Calculated properties

r²SCAN predicts that NiCu₄Si₂S₇ [C2, monoclinic] (P = 1.5 GPa) has an a-axis length of 11.54 Å, a b lattice parameter of 5.160 Å, a lattice constant c of 8.125 Å, a density of 4.129 g/cm3, a mean nearest-neighbour distance of 2.174 Å and a smallest first-neighbour distance of nickel of 2.257 Å. In the lab, NiCu4Si2S7 (C2) shows a = 11.551 Å (on the paper's own axes).

r²SCAN+D3(BJ) gives Pt₂Ta₂HfS₁₀ [C2/m, monoclinic] (+4.5% (001) biaxial strain) an a-axis length of 13.63 Å, a b lattice parameter of 3.636 Å, a lattice constant c of 12.67 Å, a density of 6.647 g/cm3, a mean nearest-neighbour distance of 2.416 Å and a smallest first-neighbour distance of platinum of 2.370 Å.

r²SCAN predicts that Hf5ZrSn2Ge [Amm2] (-1.2% uniaxial strain along [010]) has an a-axis length of 3.825 Å, a b lattice parameter of 13.01 Å, a lattice constant c of 7.641 Å, a density of 11.30 g/cm3, a mean nearest-neighbour distance of 2.828 Å and a smallest first-neighbour distance of zirconium of 2.688 Å.

r²SCAN predicts that ordered Al₀.₅Ga₀.₅B₂ [Immm, orthorhombic] has an a-axis length of 3.026 Å, a b lattice parameter of 5.242 Å, a lattice constant c of 6.749 Å, a density of 4.341 g/cm3 and a mean nearest-neighbour distance of 1.968 Å.

r²SCAN gives CuCaO₂ [Cmmm, orthorhombic] an a-axis length of 5.392 Å, a b lattice parameter of 11.01 Å, a lattice constant c of 3.149 Å, a density of 4.819 g/cm3, a mean nearest-neighbour distance of 2.059 Å and a smallest first-neighbour distance of calcium of 2.423 Å.

r²SCAN+D3(BJ) gives TiWS₂Se₂ [P6̄m2, hexagonal] an a-axis length of 3.315 Å, a lattice constant c of 12.46 Å, a density of 6.354 g/cm3, a mean nearest-neighbour distance of 2.481 Å, a smallest first-neighbour distance of titanium of 2.430 Å and a longest Ti bond length in the first coordination shell of 2.430 Å.

HSE06 gives Na5H4F [R-3m] (+1% biaxial strain in the (0001) plane) an a-axis length of 3.404 Å, a lattice constant c of 41.16 Å, a density of 1.664 g/cm3, a mean nearest-neighbour distance of 2.393 Å, a smallest first-neighbour distance of hydrogen of 2.404 Å and a longest H bond length in the first coordination shell of 2.405 Å.

HSE06+D3 predicts that CH₄N₂S [P2₁/c, monoclinic] (P = 8 GPa) (remark: doubtful: two programs disagree under rVV10) has an a-axis length of 3.514 Å and a lattice constant c of 12.85 Å. In experiments on CH4N2S (P21/c), a = 4.237, b = 7.145, c = 13.009 Å (300 K, synchrotron X-ray powder diffraction, on the paper's own axes).